First-principles data

1. O4Sc6Te (space group C2/m, No. 12): MACE-MPA-0 (machine-learned potential) lowest optical phonon frequency at Γ (imaginary shown as negative) -61.66 cm-1
2. ErS2Tl (space group R-3m, No. 166): MACE-MPA-0 (machine-learned potential) V/N 26.0 Å3/atom [measured: volume = 25.43 Å³/atom (diffraction)]
3. Al4Ni (space group I4/m, No. 87), +2.4% biaxial strain in the (001) plane: HSE06 V/N 14.8 Å3/atom
4. O8P2RbTa (space group C2/m, No. 12): AM05 V/N 16.2 Å3/atom
5. AlPt2Ti (space group P4/mmm, No. 123): PET-OMat-S (machine-learned potential) Hill-averaged shear modulus GH 61.95 GPa, Hill-averaged Young's modulus 166.5 GPa, C11 214.9 GPa, C12 135.3 GPa, C13 168.3 GPa, C33 252.9 GPa
6. CuNpOSb (space group P4/nmm, No. 129): LDA formation energy -1.27 eV atom⁻¹
7. C7H7N5O2S (space group P-1, No. 2): HSE06+D3(BJ) calculated energy gap 4.83 eV
8. barium lithium orthosilicate (space group I-42m, No. 121): PBEsol calculated minimum direct energy gap 4.747 eV
9. InOSn3 (space group Cmcm, No. 63): MACE-MPA-0 (machine-learned potential) formation energy -0.32 eV atom⁻¹
10. BInPSb (space group P3m1, No. 156), -3.6% uniaxial strain along [1-100]: r2SCAN average transverse strain 0.717 %
11. BrCl3Fr3K (space group Amm2, No. 38): HSE06+BSE optical reflectivity at a wavelength of 589 nm 7.547 %, n(589 nm) 1.758
12. Pt2Mo-type Ni2V: AM05 formation energy -0.27 eV atom⁻¹
13. dimanganese trioxide (space group Ia-3, No. 206): PBEsol+SOC maximum atom-resolved spin moment 3.754 μB, maximum absolute local orbital moment 0.016 μB [measured: Mn2O3 (Pbca): ordered moment = 3.3 μB (for Mn, 2 K, neutron powder diffraction)]
14. B4N3P (space group Amm2): PET-OMAD-S (machine-learned potential) ΘD (elastic) 1371 K
15. AuGaTe2 (space group I-42d): HSE06 (remark: doubtful: the gap is so narrow that the bands may be inverted) harmonic mean of the directional hole effective masses 0.052 mₑ
16. Al4CoGe2Sc2 (space group I4/mmm, No. 139), -1.2% biaxial strain in the (100) plane: PET-OMat-S (machine-learned potential) V/N 16.8 Å3/atom